Computed values

yttrium molybdate in C2/c, #15 by hybrid DFT (HSE06) → V/N 13.5 Å3/atom [observed: Y2Mo3O12 (P-421m): volume 16.54 Å³/atom (293 K, diffraction)]